Crystal, Space group, System, experiment, Theory, Remark, Result
InAl2Sb3, P3m1, -, -, DFT-PBE, -, a 4.499 Å; unit-cell edge length c 11.02 Å; crystal density 4.590 g/cc; mean NN distance 2.720 Å; shortest Al–X distance (X in the first shell) 2.686 Å; largest Al–ligand distance in the first coordination shell 2.735 Å
MgCrO4, Cmcm, -, "a = 5.497, b = 8.368, c = 6.147 Å (diffraction, on the paper's own axes)", DFT-PBEsol, -, crystal density 3.212 g/cc; mean NN distance 1.713 Å; a 5.474 Å; b 8.330 Å; unit-cell edge length c 6.361 Å; mean Mg-site bond distance (CN = 6) 2.088 Å
potassium scandium titanium oxide KScTi2O6, Amm2, -, -, DFT-PBE, -, electron effective mass 5.00 m_e
Cd3S2Se, P3m1, under 3 GPa pressure, -, Stillinger-Weber (force field), -, V/N 24.6 Å³ per atom
lanthanum yttriate (LaYO3), P3m1, -, -, B3LYP, -, computed band gap 5.95 eV
Cu2SiO4, I41/amd, -, -, DFT-PBE, doubtful: it includes the strain energy of another functional's geometry, formation energy -1.40 eV per atom
intermetallic CoPb, Pm-3m, -, -, DFT-r2SCAN, -, V/N 17.8 Å³ per atom
scandium gallium nitride ScGaN2, P-4m2, -, -, GW (G₀W₀@PBEsol), -, computed band gap 2.97 eV
Pb3CGe2, Cm, -, -, DFT-PBEsol, -, formation energy 0.77 eV per atom
tetragonal BaO2, I4/mmm, -, "density 5.43 g/cm³ (tetragonal), a = 3.807, c = 6.83 Å", DFT-r2SCAN, -, crystal density 5.648 g/cc; a 3.810 Å
MoSi2-type Cr2Al, -, -, "formation enthalpy -32.7 kJ/mol, or -0.113 eV/atom (C11)", PET-OMat-S (machine-learned potential), -, formation energy -0.13 eV per atom
hafnium titanium chloride HfTiCl8, P2, -, -, PET-OMat-S+D3(BJ) (machine-learned potential), without LO-TO splitting, maximum zone-center phonon frequency (no LO-TO splitting) 444 cm^-1
indium gallium selenide InGaSe2, R3m, under biaxial strain of -1% in the (0001) plane, -, PET-MAD-S 1.6+D3(BJ) (machine-learned potential), -, min. optical phonon freq. at Γ (imag. as negative) 45.16 cm^-1
MnAu2, I4/mmm, at 10 GPa, -, DFT-PBE, -, min. optical phonon freq. at Γ (imag. as negative) 121.7 cm^-1
copper platinum oxide Cu2PtO2, C2/c, -, -, DFT-PBE, doubtful: it includes the strain energy of another functional's geometry, formation energy -0.08 eV per atom
W2Mo2Se3STe4, -, 2D sheet, -, GLLB-SC, -, electron effective mass 0.47 m_e
barium dihydride (BaH2), Pnma, -, formation enthalpy -40.9 kcal/mol (distorted PbCl2 type), DFT-PBE, -, formation energy -0.51 eV per atom
CsAg3O2, P-3m1, -1.6% biaxial strain in the (0001) plane, -, PET-OMat-S (machine-learned potential), -, V/N 26.9 Å³ per atom
Ge2SeTe, Pmn21, -, -, DFT-r2SCAN, -, harmonic mean of the directional hole effective masses 0.204 m_e
defect stannite zinc gallium sulfide, -, -, -, r²SCAN+D3(BJ), -, computed band gap 2.56 eV
zincblende zinc(II) oxide, -, "ε_[111] = -1.5%, uniaxial", -, DFT-PBEsol, -, min. optical phonon freq. at Γ (imag. as negative) 387.9 cm^-1
bismuth trisulfide (Bi2S3), R-3m, -, "Bi2S3 (orthorhombic, Pnma): band gap 1.3 eV", DFT (LDA), -, computed band gap 0.40 eV
LiHTa2O6, R3, -, -, rSCAN, -, electron effective mass 1.52 m_e
ScSbSeTe2, -, 2D sheet, -, WC, -, computed lowest direct band-gap energy E_dir 0.885 eV
HfSn2SiO8, Pmmm, "+2% biaxial strain in the (001) plane, other dimensions held", -, DFT-PBEsol, -, electron effective mass 0.25 m_e
FePdNi2, R3m, -3% uniaxial strain along [0001], -, WC, -, DOS within ~0.2 eV of EF 1.266 states/eV per atom; average Fermi velocity 2.461 10⁵ m/s; spin polarization P close to the Fermi level -72.55 %; largest local spin magnetic moment μ_spin 2.839 μB
B2 AlCo, Pm-3m, -, "density 6.04 g/cm³, a = 2.86 Å (CsCl type)", DFT-PBE, -, crystal density 6.152 g/cc; mean NN distance 2.470 Å; a 2.852 Å; mean Co-site bond distance (CN = 8) 2.470 Å
NbS2Br2, -, 2D sheet, -, DFT (LDA), -, E_vac − E_CBM 4.28 eV
aluminum gallium phosphide AlGaP2, Pmm2, -, -, GFN1-xTB (tight binding), -, energy difference ΔE with respect to the P-4m2 arrangement having 22% dissimilar-atom pairs -13.09 meV atom⁻¹
monoclinic aluminium niobate, C2/m, "ε_[001] = +0.5%, uniaxial", -, DFT-PBEsol, doubtful, electron effective mass 1.29 m_e
NiCr2S2O10, P-1, -, -, DFT-r2SCAN, -, magnetic moment 0.27 μB per atom
strontium iron aluminum oxide Sr2FeAlO5, Ima2, -, -, DFT-r2SCAN, -, magnetic moment 0.00 μB per atom